First-principles data

1. BaSrO2 (P4/mmm), Y substituting for Ba, 1 in 8: DFT-PBE a-axis lattice constant 3.795 Å, c 5.372 Å, average distance from the dopant site to its 6 nearest neighbors 2.385 Å, relative change in volume per atom -3.519 %
2. monoclinic NaOH (P21/m), (010) surface plane, 8.4 Å thick: DFT-PBEsol conduction band minimum below the vacuum level 1.52 eV
3. ordered Hf0.5Zr0.5SiO4 (I-4m2), Hf(Si)^{0} center (site 2 of 2), supercell size: 36 atoms, reference: pure elements: SevenNet-0 (machine-learned potential) defect formation energy 0.94 eV
4. PtNiGeSi (P21/m): DFT-PBEsol heat of formation -0.55 eV atom⁻¹
5. TiRuO4 (Cmmm): DFT-PBE heat of formation -1.95 eV atom⁻¹
6. GeSi4C (Imm2), neutral Si vacancy (site 4 of 4), 30-atom cell: DFT (LDA) largest host-atom relaxation distance 0.559 Å
7. CaCl2-type TiO2, at a (100) biaxial strain of -1.2%: DFT-PBEsol a-axis lattice constant 4.539 Å, unit-cell edge length b 4.664 Å, c 2.907 Å
8. α-Ta2C: DFT-PBEsol DOS within ~0.4 eV of EF 0.278 states/eV per atom
9. ordered Mg0.5Cd0.5S0.5Te0.5 (Pmm2): PET-OMAD-S (machine-learned potential) mean atomic volume 28.3 Å^3/atom
10. hexagonal La2O2S (P-3m1), (11-20) surface plane, 8.0 Å thick: SevenNet-l3i5 (machine-learned potential) surface formation energy 0.82 J m⁻²
11. CsBrF6 (R-3), (11-20) surface plane, 4.0 Å thick: HSE06@PBE ionization energy 8.99 eV
12. ordered CdS0.5Se0.5 (P3m1): HSE06@PBE computed electronic band gap 1.61 eV
13. ordered CuIn0.5Al1.5 (Fmm2), (110) surface plane, 8.6 Å thick: DFT-PBEsol mean nearest-neighbour distance 2.515 Å, vertical distance between the film's topmost and bottommost nuclei 7.217 Å, shortest interatomic distance 2.433 Å
14. trigonal SrGe2, V(Ge)^{0} center, 27-atom cell, Ge-rich growth conditions: RPBE+D3 (remark: doubtful: it includes the strain energy of another functional's geometry) defect formation energy 1.18 eV
15. Sr5Al9 (R-3m): DFT-PBE a-axis lattice constant 5.870 Å, c 35.74 Å, density 3.181 g/cm3, mean nearest-neighbour distance 2.980 Å, average distance d_avg from Sr to the 14 nearest atoms 3.544 Å [measured: a = 5.881, c = 35.71 Å (diffraction)]
16. SrPtSb (P-6m2), under +0.75% of biaxial strain in the (0001) plane (on the ordered crystal's own axes): AM05 DOS within ~0.4 eV of EF 0.479 states/eV per atom